rhombohedral Lu2C3N6 (space group R32, rhombohedral), under biaxial strain of +2.25% in the (10-10) plane, other dimensions fixed / HISS / theoretical energy band gap 5.38 eV
cubic ordered Sc3Si0.5Ge0.5C (space group Fm-3m, cubic), under biaxial strain of +1.6% in the (001) plane, other dimensions fixed / r²SCAN / theoretical energy band gap 0.00 eV
Ruddlesden-Popper strontium orthotitanate (space group I4/mmm, tetragonal), +4.5% [100]/[001] shear strain / HISS / theoretical energy band gap 4.24 eV; vs observed: unstrained Sr2TiO4 (I4/mmm): band gap 3.5 eV (powder, UV-Vis against BaSO4)
trigonal ordered Sn0.125Si0.875 (space group P3m1, trigonal), uniaxial strain ∥ [1-100]: -2.4% / SCAN / theoretical energy band gap 0.00 eV
monoclinic Sb2TlO4F (space group C2/m, monoclinic) / B3PW91 / theoretical energy band gap 2.26 eV
orthorhombic Y2Co2In (space group Immm, orthorhombic), cell parameters taken from Y2Ir2In / HISS / theoretical energy band gap 0.00 eV
orthorhombic lanthanum diselenide (LaSe2) (space group Immm, orthorhombic) / r2SCAN0+SOC / theoretical energy band gap 2.75 eV; vs observed: LaSe2 (P21/c): band gap 1.06 eV (film, optical transmission)
hexagonal TiTaInC (space group P6_3mc, hexagonal), cell parameters taken from TiVInC / TM / theoretical energy band gap 0.00 eV
cubic In4PBi3 (space group P-43m, cubic), cell parameters taken from In4AsBi3 / SG4 / theoretical energy band gap 0.00 eV
monoclinic PoTeSe4 (space group P2/m, monoclinic) / DFT-LDA / theoretical energy band gap 0.00 eV
tetragonal ZrNi6Al (space group P4/mmm, tetragonal), at 4 gigapascals / AM05 / theoretical energy band gap 0.00 eV
monoclinic La3Y3InGa2Ge3 (space group C2, monoclinic) / HSE / theoretical energy band gap 0.00 eV
triclinic TiMo5 (space group P-1, triclinic) / r2SCAN+SOC / theoretical energy band gap 0.00 eV
trigonal AlB2N3 (space group P3m1, trigonal), under uniaxial strain of +1% in the [11-20] direction, other dimensions fixed / HSE / theoretical energy band gap 4.40 eV
tetragonal Zn2MgAl2 (space group I4/mmm, tetragonal) / r2SCAN+SOC / theoretical energy band gap 0.00 eV
tetragonal Y2NiCuC (space group P4/mmm, tetragonal) / HSE / theoretical energy band gap 0.00 eV